Computed values

Task: estimate the DFT (PBEsol) result for NbFe2Al (space group Fm-3m) (on the lattice of NbRu2Al).
Answer: calculated band gap 0.15 eV

Q: What does WC give for K2PdBr4 (potassium tetrabromopalladate) (space group P4/mmm) (uniaxial strain ∥ [001]: +3%, transverse dimensions constant)?
A: The calculated band gap is 1.22 eV.
In the lab, unstrained K2PdBr4 (P4/mmm) shows an optical gap of 1.82 eV (single crystal, 8 K, optical absorption).

Task: estimate the PBE0@PBE result for CaCN2 (calcium cyanamide) (space group R-3m) ((0001) plane strained biaxially by +1.5%).
Answer: calculated band gap 5.48 eV

Task: estimate the HSE06 hybrid DFT result for ZrPtGe (space group F-43m).
Answer: calculated band gap 1.74 eV

Q: What does r2SCAN meta-GGA give for CuAu-I Ga0.5Al0.5As?
A: The calculated band gap is 1.50 eV.

Task: estimate the HSE06@PBE result for AlBN2 (space group Pm) (+1.8% [010]/[100] shear strain).
Answer: calculated band gap 2.77 eV

Task: estimate the HSE06 hybrid DFT result for KNa3O2 (space group Pn-3m).
Answer: calculated band gap 2.97 eV

Q: What does r2SCAN meta-GGA give for α-calcium (+2% biaxial strain in (111), no Poisson relaxation)?
A: The calculated band gap is 0.00 eV.
In the lab, unstrained Ca (fcc, Fm-3m) shows a band gap of 0 eV (a metal, no gap).

Q: What does DFT-LDA give for Sr2TeO (space group P4/mmm)?
A: The calculated band gap is 1.39 eV.

Task: estimate the DFT-LDA result for TaMo2CN2 (space group P-6m2).
Answer: calculated band gap 0.00 eV

Task: estimate the HSE06@PBE result for Ga2AlAs3 (space group P3m1).
Answer: calculated band gap 1.54 eV

Task: estimate the HSE06@PBE result for ordered Mg0.5Cd0.5Te (space group P3m1).
Answer: calculated band gap 2.10 eV